LDA predicts that tetragonal Y₆Pd₂LiHg₃ (No. 107) has an average volume per atom of 21.9 Å^3/atom.

r2SCAN+SOC predicts that ScHfTi4 (P-6) has an average volume per atom of 19.1 Å^3/atom.

r²SCAN predicts that rhombohedral TaMo₂N₃ (No. 155) has an average volume per atom of 10.3 Å^3/atom.

r2SCAN+D3(BJ) gives AuBr3 (P-1) (at 4.5 GPa) an average volume per atom of 25.5 Å^3/atom. Measurements on AuBr3 (P21/c) at ambient pressure find a volume of 30.66 Å³/atom (diffraction).

r²SCAN predicts that LiB (P63/mmc) has an average volume per atom of 10.8 Å^3/atom.

LDA predicts that orthorhombic Cs₂SnBr₃ClI₂ (No. 42) has an average volume per atom of 34.7 Å^3/atom.

vdW-DF-cx gives monoclinic La₃Y₃Bi₃Te₂Se (No. 8) (at a pressure of 4 GPa) an average volume per atom of 29.4 Å^3/atom.

LDA gives orthorhombic sulphur (No. 63) (at a pressure of 6 GPa) an average volume per atom of 18.0 Å^3/atom. In experiments on S (Fddd) at ambient pressure, the volume is 26.15 Å³/atom (293 K, diffraction).

r2SCAN+SOC gives tetragonal YAu₂Ge₂ (No. 139) an average volume per atom of 19.7 Å^3/atom.

BLYP predicts that Nb2Mn3Ge (R-3m) has an average volume per atom of 14.5 Å^3/atom.

r²SCAN predicts that tetragonal MgMoRh₂ (No. 123) has an average volume per atom of 14.7 Å^3/atom.

r2SCAN+D4 gives InSbSeTe2 (C2/m) an average volume per atom of 30.8 Å^3/atom.

r²SCAN predicts that orthorhombic FePb₂ (No. 69) has an average volume per atom of 22.9 Å^3/atom.

MS-B86bl predicts that MoSi2-type Ti₂Pd ((100) plane strained biaxially by -3%) has an average volume per atom of 15.5 Å^3/atom. As measured, unstrained Ti2Pd (I4/mmm) has a volume of 16.00 Å³/atom (diffraction).

HSE06 predicts that orthorhombic MnFe₂ (No. 63) ((100) plane strained biaxially by +2.4%) has an average volume per atom of 10.1 Å^3/atom.

GGA-PBEsol predicts that Rb2MgI2Cl2 (I4/mmm) has an average volume per atom of 38.4 Å^3/atom.

PET-OMat-S (machine-learned potential) predicts that orthorhombic Ba₂SrSiCl₂ (No. 71) has an average volume per atom of 35.7 Å^3/atom.

HSE06 gives trigonal Ba₃Au₂Cd₂As₄ (No. 164) an average volume per atom of 27.6 Å^3/atom.

r²SCAN gives monoclinic Ca₂HfZrSb₂P₂ (No. 10) an average volume per atom of 24.8 Å^3/atom.

GGA-PBEsol gives orthorhombic Cd₂Sn₂SSe₃ (No. 25) an average volume per atom of 23.8 Å^3/atom.

HSE06 gives hexagonal TiNiGa (No. 189) ((101̄0) plane strained biaxially by -1%) an average volume per atom of 13.5 Å^3/atom. In the lab, unstrained TiNiGa (P-62m) shows a volume of 14.08 Å³/atom (diffraction).

r²SCAN gives LaPtSi (I41md) (-0.5% biaxial strain in the (001) plane) an average volume per atom of 22.1 Å^3/atom.

LDA predicts that tetragonal PbNb₂GaSb₂ (No. 115) has an average volume per atom of 20.1 Å^3/atom.

SevenNet-l3i5 (machine-learned potential) predicts that trigonal InAl₅As₃P₃ (No. 156) has an average volume per atom of 22.9 Å^3/atom.